How well do first-principles methods describe NaCl-type GdAs?

Formation energy: calculated: r2SCAN+D3 -1.774 eV/atom; r2SCAN+D4 -1.761 eV/atom; PBE0 -1.711 eV/atom; GGA-PBEsol -1.554 eV/atom; BLYP -1.546 eV/atom; SevenNet-0 (machine-learned potential) -1.535 eV/atom; vdW-DF-cx -1.587 eV/atom; LDA -1.574 eV/atom; GGA-PBE -1.539 eV/atom; r²SCAN -1.746 eV/atom; revPBE -1.498 eV/atom; AM05 -1.532 eV/atom; rev-vdW-DF2 -1.583 eV/atom; HSE -1.701 eV/atom | lab: -74.4 kcal/mol, or -1.61 eV/atom (formation enthalpy, NaCl structure)
Volume: calculated: optB86b-vdW 25.03 Å³/atom; r2SCAN0 25.64 Å³/atom; SevenNet-0 (machine-learned potential) 25.62 Å³/atom; LDA 23.7 Å³/atom; r2SCAN+D3 25.05 Å³/atom; HSE06+D3 24.2 Å³/atom; optB88-vdW 25.48 Å³/atom; r²SCAN 25.52 Å³/atom; HSE 25.51 Å³/atom; GGA-PBE 25.57 Å³/atom; vdW-DF3-opt2 25.03 Å³/atom; PBE0 25.56 Å³/atom; r2SCAN+rVV10 25.18 Å³/atom; GGA-PBEsol 24.46 Å³/atom | lab: 25.08 Å³/atom (diffraction)
Lattice constant a: calculated: revPBE 5.935 Å; PBE+D3 5.811 Å; vdW-DF-cx 5.824 Å; LDA 5.745 Å; BLYP 5.998 Å; r2SCANh 5.891 Å; rev-vdW-DF2 5.859 Å; GGA-PBE 5.892 Å; PBE0 5.892 Å; GGA-PBEsol 5.806 Å; vdW-DF2 6.058 Å; r²SCAN 5.889 Å; HSE 5.887 Å; BEEF-vdW 5.938 Å | lab: 5.864 Å; 5.86 Å (NaCl structure); 5.854 Å